DFT results

Compound & Symmetry & Theory & Result & experiment \\
\hline
radium platinum oxide Ra$_{2}$Pt$_{3}$O$_{8}$ & C2/m & r²SCAN & mean Bader charge (Ra) 1.67 e; mean Bader charge (Pt) 1.56 e; mean Bader charge (O) -1.00 e & - \\
CaMgIr intermetallic & P$\bar{6}$2m & r²SCAN & interband ε2 (3 eV) 13; interband ε2 (5 eV) 2.7 & - \\
lithium copper nickel fluoride LiCuNiF$_{6}$ & P4$_{2}$nm & r²SCAN+U shifted to the HSE06 gap & refractive index at long wavelengths 1.83; electronic permittivity 3.36; refractive index at 589 nm 2.06; birefringence at long wavelengths 0.017; birefringence at 589 nm 0.094; onset of direct absorption at 1 per μm 2.63 eV & - \\
KCeSiS4 & P21 & HSE06 & calculated least direct gap 3.53 eV & band gap = 2.68 eV (powder, diffuse reflectance) \\
MgAg$_{8}$Ga$_{4}$ intermetallic & C2/m & r²SCAN & absorption of a small sphere in water (400 to 700 nm) 15 μm²/μm³; absorption of a small sphere in water (700 to 1350 nm) 2.7 μm²/μm³ & - \\
hafnium rhodium arsenide HfRh$_{5}$As & P4/mmm & r²SCAN & quadrupole coupling size (As) 38.2 MHz; highest NQR line (As) 19.1 MHz & - \\
calcium niobium oxide Ca$_{2}$Nb$_{2}$O$_{7}$ & P$\bar{1}$ & r²SCAN+SOC & valence spin splitting 0.00 meV; valence spin splitting coefficient α 0.00 eV Å; conduction spin splitting 0.00 meV; conduction spin splitting coefficient α 0.00 eV Å & - \\
PuAsOSe$_{2}$ & Pccm & r²SCAN & magnetic moment 0.94 μB/atom & - \\